Q: What does r²SCAN+rVV10 give for radium oxide (space group #216)?
A: The ΔEf is -2.49 eV/atom.

Q: What does r²SCAN+rVV10 give for Li5RhPd4In6 (space group #216)?
A: The ΔEf is -0.51 eV/atom.

Task: estimate the DFT (r2SCAN) result for YHf2Ta6N10 (space group Pm).
Answer: ΔEf -1.43 eV/atom

Task: estimate the DFT (r2SCAN) result for Sr2LaTaO6 (space group #14).
Answer: ΔEf -3.37 eV/atom

Task: estimate the DFT (r2SCAN) result for Sc6IrO12 (space group #148).
Answer: ΔEf -3.19 eV/atom

Task: estimate the DFT-PBEsol result for Mg3Ag8Be (space group #38).
Answer: ΔEf -0.10 eV/atom

Task: estimate the DFT (r2SCAN) result for AlHfTaO6 (space group Pbcn).
Answer: ΔEf -3.39 eV/atom

Task: estimate the HSEsol result for Ag15Mg8GaSi8Se32 (space group P-4).
Answer: ΔEf -0.60 eV/atom

Task: estimate the DFT (r2SCAN) result for LiNbWO6 (space group #113).
Answer: ΔEf -2.58 eV/atom

Task: estimate the r²SCAN+rVV10 result for LiScHf3Te4Se4 (space group P3m1).
Answer: ΔEf -1.35 eV/atom

When BeCO3 (phase not stated) is measured, the formation enthalpy is -1024 kJ/mol.
Task: estimate the r²SCAN+rVV10 result for beryllium carbonate (space group #142).
Answer: ΔEf -2.08 eV/atom

Q: What does r²SCAN+rVV10 give for KNaPtSiTe4 (space group #140)?
A: The ΔEf is -0.62 eV/atom.

Task: estimate the r²SCAN+rVV10 result for HgGa2Se2 (space group #166).
Answer: ΔEf -0.49 eV/atom

Experiment gives GaSe (P-6m2) a formation enthalpy of -159 kJ/mol (298 K).
Q: What does r²SCAN+rVV10 give for gallium monoselenide (space group #187)?
A: The ΔEf is -0.67 eV/atom.

Task: estimate the r²SCAN+rVV10 result for LiMg2Te2I (space group #36).
Answer: ΔEf -1.12 eV/atom

Experimentally, Mg4Nb2O9 (P-3c1) has a formation enthalpy of -4424 kJ/mol (powder, DSC heat of reaction of MgO with Nb2O5).
Q: What does DFT (r2SCAN) give for Mg4Nb2O9 (space group P-3c1)?
A: The ΔEf is -3.00 eV/atom.